DFT results

rhombohedral IrCo2NiSi8 (space group R3m) | GFN1-xTB (tight binding) | cell volume per atom: 14.7 Å^3/atom
orthorhombic HfWO5 (space group Pmm2), external pressure of 8 GPa | SevenNet-l3i5 (machine-learned potential) (remark: doubtful) | cell volume per atom: 13.9 Å^3/atom
In2GaP3 (space group Imm2) | PBE | cell volume per atom: 24.7 Å^3/atom
hexagonal Zr5CuSn3 (space group P6_3/mcm), uniaxially strained by -3% along [11-20] | PET-OMAD-S (machine-learned potential) | cell volume per atom: 20.2 Å^3/atom
yellow InI3, (001) in-plane biaxial strain of -1.5% | LDA | cell volume per atom: 38.0 Å^3/atom
cubic Na2InGa (space group F-43m) | r2SCAN | cell volume per atom: 22.0 Å^3/atom
Ni3CuAl4 (space group P4/mmm), +3% uniaxial strain along [001] | PBEsol | cell volume per atom: 12.1 Å^3/atom
tetragonal ScAuGe (space group P4_222) | PBEsol | cell volume per atom: 21.0 Å^3/atom [experimental value: ScAuGe (P63mc): volume 18.34 Å³/atom (diffraction)]
monoclinic K4CuAgP2 (space group C2/m), (100) in-plane biaxial strain of +0.5% | PBEsol | cell volume per atom: 26.5 Å^3/atom
rhombohedral Ag2TaNbO6 (space group R-3) | r2SCAN | cell volume per atom: 12.1 Å^3/atom
zinc-blende TaN (space group F-43m) | r2SCAN+rVV10 | cell volume per atom: 13.3 Å^3/atom [experimental value: TaN (P6/mmm): volume 11.28 Å³/atom (diffraction)]
SnGe7S2Se6 (space group Pm), -1.6% biaxial strain in the (001) plane | rev-vdW-DF2 | cell volume per atom: 22.8 Å^3/atom